formula; symmetry; case; theory; remark; result; measured
Si2GeSn; P3m1; -2.25% uniaxial strain along [1-100]; GFN1-xTB (tight binding); -; lowest q = 0 optical phonon frequency ν_opt (minus sign if imaginary) 48.70 1/cm; -
LiCl; P63mc, hexagonal; -; MACE-MPA-0+D3(BJ) (machine-learned potential); -; V/N 20.2 Å3/atom; LiCl (Fm-3m): volume 17.00 Å³/atom (diffraction)
Ru7Ni3; Amm2, orthorhombic; -; PET-OMat-S (machine-learned potential); -; formation enthalpy 0.07 eV/atom; -
ordered GaP0.5As0.5; P3m1, trigonal; 3 GPa; PBEsol; -; lowest q = 0 optical phonon frequency ν_opt (minus sign if imaginary) 58.31 1/cm; -
beta-cristobalite SiO2; I-42d, tetragonal; biaxially strained by +1.5% in the (001) plane, cell otherwise fixed; PBE; -; theoretical energy band gap 5.61 eV; unstrained SiO2 (phase not stated): band gap 9.0 eV (indirect)
TiCrAlC; P3m1, trigonal; 2 GPa; PBEsol; -; relative volume variation -1.131 %; -
rutile SnO2; P42/mnm, tetragonal; -; PBE; -; V/N 12.5 Å3/atom; volume 11.91 Å³/atom (diffraction)
Sn3Ge3N8; P-6; +3% biaxial strain in the (0001) plane; r²SCAN; -; theoretical minimum direct energy gap 0.454 eV; -
Co3PdMn2; P3m1, trigonal; -; PBEsol; -; "spin polarization ratio near the Fermi energy -38.68 %; largest local spin magnetic moment μ_spin 1.827 μB"; -
Nd2MnAs2; Cmcm, orthorhombic; -; PBE; -; "cell length a 4.300 Å; unit cell dimension b 7.472 Å; lattice parameter c 14.81 Å"; -
Pb2NiWO6; Fm-3m, cubic; -; mBJ; -; electron band mass 2.62 m_0; -
WTe2; -; sheet, +3% biaxial strain in its plane; PBE; -; "strain energy 21.91 meV/atom; avg. in-plane σ2D (tension > 0) 2.957 N/m"; -
Ni3GeSi2; Pm; -1% uniaxial strain along [001]; LDA; -; DOS near EF (about ±0.4 eV) 0.302 states/eV per atom; -
zinc blende GaSb; F-43m, cubic; -; PBEsol; -; "HV (empirical estimate) 4.706 GPa; vL (polycrystal) 4.092 km/s; transverse wave speed cT in a polycrystalline solid 2.367 km/s; Debye characteristic temperature from elastic data 255.8 K"; Knoop hardness 4.5 GPa, longitudinal speed of sound 4.26 km/s (298 K), transverse speed of sound 2.52 km/s, Debye temperature 269 K (cubic, 300 K)
CuO; P42/mmc, tetragonal; [001] axis strained uniaxially by +1.2%; PBE+D3; -; "DOS near EF (about ±0.2 eV) 0.562 states/eV per atom; ⟨vF⟩ 2.946 10⁵ m/s"; -
WMo3S8; P-6m2; -; PBE+D3(BJ); -; formation enthalpy -0.99 eV/atom; -
Y4Sc3GaN8; P2/m, monoclinic; -; PBEsol; -; "D_calc 5.556 g/cc; mean NN distance 2.276 Å; cell length a 5.697 Å; unit cell dimension b 3.280 Å; lattice parameter c 10.88 Å; interaxial angle β in the conventional cell 98.73 degrees"; -
Hf3Nb2Se8Te2; P3m1, trigonal; in the unit cell of Hf3V2Se8Te2; LDA; -; DOS near EF (about ±0.4 eV) 0.425 states/eV per atom; -
Mg2ZnCl6; C2/m, monoclinic; biaxially strained by +2% in the (001) plane, cell otherwise fixed; r2SCAN+D3(BJ); -; theoretical minimum direct energy gap 5.278 eV; -
Mg2Si; Fm-3m, cubic; -; PBEsol; -; incompressibility 56 GPa; bulk modulus 55 GPa
HfNbC2; P4/mmm; -; PBE; -; "⟨ρλ⟩ (orientational average) 9.984 10⁻¹⁶ Ω m²; ab-plane ρ × λ 10.58 10⁻¹⁶ Ω m²; ρ × λ parallel to the c axis 8.976 10⁻¹⁶ Ω m²; ν (Hill average) 0.201; vL (polycrystal) 7.239 km/s; transverse wave speed cT in a polycrystalline solid 4.428 km/s"; -
CuScNF; P3m1, trigonal; -; PET-MAD-S 1.6 (machine-learned potential); -; formation enthalpy -1.62 eV/atom; -
TiMoRu2; P4/mmm, tetragonal; -; PET-OMAD-S (machine-learned potential); -; V/N 14.2 Å3/atom; -
CdZnSeS; Pmm2, orthorhombic; biaxially strained by -1% in the (001) plane; PBE+D4; -; "strain energy 0.913 meV/atom; half-trace of the in-plane stress tensor (compression negative) -0.596 GPa"; -
LiBiO3; R-3c; -; LDA; -; "single-crystal elastic constant C33 157.0 GPa; single-crystal elastic constant C44 74.95 GPa; ν (Hill average) 0.280; vL (polycrystal) 5.188 km/s; transverse wave speed cT in a polycrystalline solid 2.868 km/s; Debye characteristic temperature from elastic data 416.7 K"; -
Fe9Co7; Pm-3m, cubic; [110] axis strained uniaxially by -2.4%; MEAM (force field); -; V/N 11.6 Å3/atom; -
TaNbCN; P3m1, trigonal; -; PET-MAD-S 1.6 (machine-learned potential); -; lowest q = 0 optical phonon frequency ν_opt (minus sign if imaginary) 144.9 1/cm; -
layered perovskite LiLaNb2O7; I-4m2, tetragonal; -; LDA; -; V/N 12.8 Å3/atom; -
PtGeSb2Te5; P3m1, trigonal; biaxially strained by +1.5% in the (0001) plane; rev-vdW-DF2; -; "DOS near EF (about ±0.2 eV) 0.736 states/eV per atom; strain energy 2.735 meV/atom; half-trace of the in-plane stress tensor (compression negative) 0.758 GPa"; -
ordered Hf0.5Zr0.5S2; P-3m1, trigonal; in the unit cell of HfTiS4; PBE+D3(BJ); doubtful; "average high-frequency dielectric constant 12.04; orientationally averaged refractive index in the long-wavelength limit 3.470"; -
CsMnI3; P63/mmc; +2% biaxial strain in the (0001) plane; LDA; -; magnetization M 0.00 μ_B/atom; -
In6NAs5; P3m1, trigonal; -; r²SCAN; -; "D_calc 5.681 g/cc; mean NN distance 2.522 Å; cell length a 4.200 Å; lattice parameter c 20.61 Å; mean distance d_avg of the 4 nearest atoms from the N site 2.398 Å"; -